Sc3In3Ga2N8 (P2/m), +2.4% biaxial strain in the (010) plane, other dimensions held; r2SCAN; softest optical mode frequency at q = 0 (negative if unstable): -93.34 1/cm; mean high-frequency relative permittivity: 8.896; directionally averaged long-wavelength refractive index: 2.982
Au2CuSn (R3m), -1.5% biaxial strain in the (10-10) plane; rev-vdW-DF2; atomic volume: 19.0 Å³ per atom
TaAl2 (P4/nmm); HSE06; N(E) within ~0.2 eV of E_F: 0.688 states/eV per atom
tetragonal SiS2, -1.6% biaxial strain in the (110) plane; PET-OMAD-S+D3(BJ) (machine-learned potential); atomic volume: 19.9 Å³ per atom [experimental value: unstrained SiS2 (I-42d): volume 21.34 Å³/atom (diffraction)]
V2Ga3 (C2/m); PBEsol+DMFT; largest persistent d-electron local moment in the paramagnet: 0.207 μB; instantaneous d-shell moment (maximum over sites): 1.900 μB; ratio of the quasiparticle effective mass to the band mass: 1.274
SbScSe2Te (No. 8); rVV10; CBM effective mass: 0.57 mₑ
Ta2ZrV2N5 (No. 156), on the lattice of Ta2NbV2N5; r²SCAN+SOC; N(E) within ~0.2 eV of E_F: 0.225 states/eV per atom
TaIr2Cu (No. 139); HSE06; N(E) within ~0.2 eV of E_F: 0.309 states/eV per atom; average band velocity magnitude at E_F: 8.117 10⁵ m/s; VRH shear modulus G: 111.1 GPa; Hill Young's modulus E_H: 295.1 GPa; C11: 390.9 GPa; C12: 192.4 GPa
CdI2-type ZrTe2, +1.5% uniaxial strain along [1-100]; rVV10; N(E) within ~0.2 eV of E_F: 0.310 states/eV per atom; average band velocity magnitude at E_F: 4.017 10⁵ m/s; strain energy: 1.247 meV per atom; axial stress under uniaxial loading (tensile positive): 0.889 GPa
face-centered cubic Pd, +0.8% uniaxial strain along [111]; MACE-MPA-0 (machine-learned potential); strain energy: 0.576 meV per atom; axial stress under uniaxial loading (tensile positive): 1.488 GPa
HfTiHg (No. 129); r2SCAN; ρ: 11.88 g/cm3; mean nearest-neighbor separation: 2.891 Å; lattice parameter a: 3.529 Å; unit-cell parameter c: 9.586 Å; mean distance between the mercury site and the 14 closest atoms: 3.208 Å
CaPtCuSi2 (No. 119); PET-OMat-S (machine-learned potential); formation enthalpy: -0.67 eV atom⁻¹
Au2Cu2SnSb (No. 107), +2% biaxial strain in the (001) plane, other dimensions held; PBEsol (remark: doubtful); strain energy: 8.745 meV per atom
MoPd2Au2 (No. 164); SevenNet-l3i5 (machine-learned potential); C44: 13.64 GPa; ν_H: 0.422; v_L (polycrystal): 3.464 km s⁻¹; v_t (polycrystal): 1.275 km s⁻¹; Debye temperature from elastic wave velocities: 169.3 K
La2Fe2O3S2 (No. 139); PET-OMat-S (machine-learned potential); softest optical mode frequency at q = 0 (negative if unstable): 59.68 1/cm
Co2HfSi2 (I4/mmm), +0.75% biaxial strain in the (100) plane; CHGNet 0.3.0 (machine-learned potential) (remark: without LO-TO splitting); top zone-centre optical mode: 371 1/cm
AuCu2PS4 (No. 121); PET-OMAD-S+D3(BJ) (machine-learned potential); formation enthalpy: -0.27 eV atom⁻¹
Mg2NiGa3 (Pmm2); PBEsol; atomic volume: 16.4 Å³ per atom
MgYGaSn (No. 47); MACE-MPA-0 (machine-learned potential); atomic volume: 22.7 Å³ per atom
HfZr2S3Se3 (P3m1); rev-vdW-DF2; CBM effective mass: 0.57 mₑ
Ag2CdTiS2Se2 (No. 42); LDA (remark: doubtful: it includes the strain energy of another functional's geometry); formation enthalpy: -0.55 eV atom⁻¹
RbNaMg2As2 (No. 99); r2SCAN; CBM effective mass: 0.17 mₑ
ZrV3C4 (Pm-3m); r2SCAN; softest optical mode frequency at q = 0 (negative if unstable): 165.2 1/cm
MgO2 (Pa-3), -3% biaxial strain in the (001) plane; r2SCAN; softest optical mode frequency at q = 0 (negative if unstable): 217.0 1/cm; average lattice thermal conductivity at 300 K: 40.48 W m⁻¹ K⁻¹; κ_l,avg (300 K, no isotope scattering): 42.71 W m⁻¹ K⁻¹